IrCaRbH6 in No. 216 by N12 -> ε_s 15.7
AlMo4TiC2 in No. 187 by HSE06 (remark: without LO-TO splitting) -> highest-frequency Γ mode without LO–TO splitting 682 1/cm
NbAlSrBaO6 in No. 216 by PET-OMat-S (machine-learned potential) -> bulk modulus 161 GPa
TlMgLiF4 in No. 107 by optB88-vdW -> mean atomic volume 15.8 Å3/atom
BSe in No. 164 by r²SCAN+D3(BJ) (remark: doubtful: two programs disagree under rev-vdW-DF2) -> κ_L along the c axis at 300 K 4.404 W/mK
chalcopyrite GaCuS2, -3% uniaxial strain along [110], other dimensions held by HSE06 (remark: without LO-TO splitting) -> highest-frequency Γ mode without LO–TO splitting 380 1/cm; vs observed: unstrained GaCuS2 (chalcopyrite, I-42d): highest zone-centre phonon 372 cm⁻¹ (Raman spectroscopy)
GeSi5 in No. 44 by SCAN+rVV10 -> formation energy 0.01 eV atom⁻¹
AlBa in No. 63 by PET-MAD-S 1.6 (machine-learned potential) -> formation energy -0.24 eV atom⁻¹
Mg2Sc2Pd in I4/mmm by PET-OMAD-S (machine-learned potential) -> bulk modulus 57 GPa
Al2B2P3As in No. 156 by HSE06 (remark: without LO-TO splitting) -> highest-frequency Γ mode without LO–TO splitting 749 1/cm
GaInAsP in No. 115 by HSE06 -> calculated lowest direct band-gap energy E_dir 1.169 eV
KCuH2 in C2/m, +2% uniaxial strain along [001] by r2SCAN -> softest optical mode frequency at q = 0 (negative if unstable) 63.23 1/cm, average ε_∞ 4.070, mean long-wavelength refractive index 2.017
AlGa4As2Sb3 in No. 8 by PBEsol -> elastic Debye temperature θ_D 286.8 K
LiS in No. 2 by PBEsol -> softest optical mode frequency at q = 0 (negative if unstable) 173.0 1/cm, direction-averaged lattice contribution to the thermal conductivity at 300 K 5.111 W/mK, average lattice thermal conductivity of the isotopically pure crystal at 300 K 5.146 W/mK
SnAlMn in No. 107 by HSE06 -> softest optical mode frequency at q = 0 (negative if unstable) 168.7 1/cm
baddeleyite-type TiO2 in P21/c, -1.5% biaxial strain in the (001) plane by r2SCAN (remark: without LO-TO splitting) -> highest-frequency Γ mode without LO–TO splitting 822 1/cm; vs observed: unstrained TiO2 (P42/mnm): highest zone-centre phonon 828 cm⁻¹ (300 K, polarised Raman)
CoMoZrHf in No. 99 by PBEsol -> polycrystalline P-wave velocity 4.715 km s⁻¹, polycrystalline transverse sound velocity 2.228 km s⁻¹, elastic Debye temperature θ_D 292.7 K
MgLuScIn in F-43m by HSE06 -> elastic stiffness constant C44 67.86 GPa, ν_VRH 0.274
LuSbO4 in No. 13, on the lattice of LuBiO4 by PBEsol -> mean nearest-neighbour (NN) spacing 2.006 Å, average nearest-neighbor distance at the 4-coordinate Sb site 1.949 Å
Al2CuTi3 in No. 156 by PET-OMat-S (machine-learned potential) -> mean atomic volume 16.2 Å3/atom
Ag4ZrTe3S in Cm by HSE06 -> formation energy -0.52 eV atom⁻¹
antiperovskite SnCa3O, +1.5% biaxial strain in the (111) plane, other dimensions held by HSE06 -> mean nearest-neighbour (NN) spacing 2.637 Å, shortest Sn–X distance (X in the first shell) 3.431 Å, longest Sn bond length in the first coordination shell 3.465 Å
IrTiAs in No. 189 by WC -> electronic density of states near the Fermi level (within about 0.2 eV) 0.820 states/eV per atom
full-Heusler Fe2MnSi, -0.75% uniaxial strain along [001] by PBEsol -> density ρ 7.693 g/cm^3, mean nearest-neighbour (NN) spacing 2.390 Å, shortest Si–X distance (X in the first shell) 2.390 Å, longest Si bond length in the first coordination shell 2.390 Å, average lateral strain 0.361 %
Cd2C3 in No. 12 by r2SCAN -> average nearest-neighbor distance at the 6-coordinate Cd site 2.515 Å
AlNaS2 in No. 115 by PET-OMAD-S (machine-learned potential) -> elastic stiffness constant C11 91.40 GPa, elastic stiffness constant C12 10.71 GPa, elastic stiffness constant C13 31.80 GPa, elastic stiffness constant C33 81.35 GPa, elastic stiffness constant C44 -1.67 GPa
PdCu3 in P63/mmc by LAK -> electronic density of states near the Fermi level (within about 0.2 eV) 0.320 states/eV per atom
Al3IrCa3Si2 in No. 189 by r2SCAN (remark: doubtful) -> electronic density of states near the Fermi level (within about 0.2 eV) 0.656 states/eV per atom
Ti2CaSrN4 in No. 99 by r²SCAN+D3(BJ)-ATM -> formation energy -1.67 eV atom⁻¹
Ti3PbB in Pm-3m by r2SCAN -> mean atomic volume 16.3 Å3/atom
ScGe2TaO8 in No. 82 by r2SCAN -> formation energy -2.61 eV atom⁻¹
rhombohedral NiF3 in R-3c by r2SCAN -> mean atomic volume 10.6 Å3/atom